First-principles data

compound & space group & case & theory & remark & result & experiment \\
\hline
Ni$_{3}$Co$_{3}$PtMn & Amm2 & ε$_{biax}$ = +0.5% in the (010) plane & SevenNet-l3i5 (machine-learned potential) & - & atomic volume 11.7 Å^3/atom & - \\
Co$_{4}$WNb$_{5}$ & P4/mmm & - & DFT-r2SCAN & without LO-TO splitting & highest phonon wavenumber at q = 0 (without LO–TO splitting) 255 cm^-1 & - \\
Co$_{4}$WTi$_{5}$ & P4/mmm & - & PET-OMat-S (machine-learned potential) & without LO-TO splitting & highest phonon wavenumber at q = 0 (without LO–TO splitting) 314 cm^-1 & - \\
BaSb3 & P21/c & - & DFT-HSE06 & - & m$_{e}$* 0.39 m0 & - \\
IrAsTe & Pca2$_{1}$ & ε = -2.25% along [010], all other strain components zero & DFT-PBEsol & - & strong-absorption onset (α = 10 μm⁻¹) 1.756 eV; power reflection coefficient at 589 nm 51.08 %; refractive index at 589 nm 5.730; imaginary refractive index (589 nm) 1.249; refractive index at 193 nm 1.506; imaginary refractive index (193 nm) 2.652 & - \\
Os$_{2}$LuGe$_{2}$ & I4/mmm & - & DFT-PBEsol & - & theoretical density 13.55 g cm⁻³; mean nearest-neighbor separation 2.584 Å; a 4.183 Å; cell parameter along the c axis 9.814 Å; avg. NN distance at the Lu site (16 neighbors) 3.211 Å & - \\
KBrI$_{6}$ & C2/m & - & DFT-HSE06 & - & calculated minimum direct energy gap 2.103 eV; orientationally averaged effective hole mass (harmonic average) 1.641 m0 & - \\
Fe4ZnGaN2 & P-6m2 & - & DFT-r2SCAN & - & atomic volume 10.7 Å^3/atom & - \\
Ni$_{2}$TaW$_{5}$ & P$\bar{4}$m2 & - & PET-OMat-S (machine-learned potential) & - & atomic volume 15.2 Å^3/atom & - \\
AgI$_{3}$ & R$\bar{3}$m & under an applied pressure of 4.5 GPa & PET-OMAD-S+D3(BJ) (machine-learned potential) & - & atomic volume 30.4 Å^3/atom & - \\
Pb$_{3}$SeTe$_{2}$ & C2/c & - & DFT-r2SCAN & - & calculated electronic band gap 0.89 eV & - \\
rutile NbO2 & P42/mnm & - & DFT-r2SCAN & - & theoretical density 5.874 g cm⁻³; mean nearest-neighbor separation 2.005 Å; a 4.942 Å; cell parameter along the c axis 2.891 Å; minimum pair distance r$_{min}$ around Nb sites 2.005 Å & density 5.9 g/cm³ (rutile type), a = 4.84, c = 2.99 Å (rutile type, powder) \\
MgZn4SSe4 & I-4m2 & - & DFT-PBEsol & - & orientationally averaged effective hole mass (harmonic average) 0.299 m0; Voigt–Reuss–Hill shear modulus 25.21 GPa; Young's modulus E in the Hill approximation 66.80 GPa; elastic stiffness c11 106.1 GPa; elastic stiffness c12 31.41 GPa & - \\
Hg$_{3}$CuMg$_{2}$O$_{6}$ & C2/m & - & PBEsol+U & - & maximum atom-resolved spin moment 0.786 μ_B & - \\
Pd$_{2}$Ge$_{3}$ & P6$_{3}$/mmc & - & DFT-r2SCAN & - & formation energy per atom -0.21 eV per atom & - \\
MnZr3O & Cmcm & - & PET-MAD-S 1.6 (machine-learned potential) & - & atomic volume 16.1 Å^3/atom & - \\
PbSrCu$_{2}$Lu$_{2}$S$_{6}$ & Amm2 & ε = +1.5% along [100], all other strain components zero & DFT-r2SCAN & - & calculated minimum direct energy gap 1.892 eV & - \\
TaPtF$_{6}$ & C2/m & - & DFT (LDA) & doubtful: it includes the strain energy of another functional's geometry & formation energy per atom -2.51 eV per atom & - \\
RhPb2 & Fm-3m & - & DFT-PBEsol & - & DOS near E$_{F}$ (about ±0.2 eV) 0.504 states/eV per atom; avg. Fermi velocity v$_{F}$ 7.349 10⁵ m/s; Voigt–Reuss–Hill shear modulus 25.41 GPa; Young's modulus E in the Hill approximation 69.56 GPa; elastic stiffness c11 135.4 GPa; elastic stiffness c12 64.84 GPa & - \\
C$_{22}$H$_{12}$S$_{2}$ & P2$_{1}$ & under an applied pressure of 6 GPa & r2SCAN+D3(BJ) & - & a 5.777 Å; unit-cell edge length b 6.567 Å; cell parameter along the c axis 15.64 Å; theoretical density 1.907 g cm⁻³; mean nearest-neighbor separation 1.199 Å; minimum first-shell coordination distance d$_{min}$ of C 1.077 Å & C22H12S2 (P21): a = 6.187, b = 7.662, c = 16.21 Å (single crystal, 293 K, single-crystal X-ray diffraction, on the paper's own axes) \\
ZnCd$_{2}$S$_{2}$Se & I4mm & - & DFT-PBEsol & - & formation energy per atom -0.46 eV per atom & - \\
NiPt$_{2}$ & Cmcm & - & MACE-MPA-0 (machine-learned potential) & - & formation energy per atom -0.07 eV per atom & - \\
CuNiLa$_{2}$ & Amm2 & - & DFT-r2SCAN & - & theoretical density 6.900 g cm⁻³; mean nearest-neighbor separation 2.793 Å; a 4.492 Å; unit-cell edge length b 3.867 Å; cell parameter along the c axis 11.08 Å; minimum pair distance r$_{min}$ around Ni sites 2.660 Å & - \\
NiMn$_{7}$ & Pmmm & ε$_{biax}$ = +4.5% in the (001) plane & DFT-PBEsol & doubtful & calculated electronic band gap 0.00 eV & - \\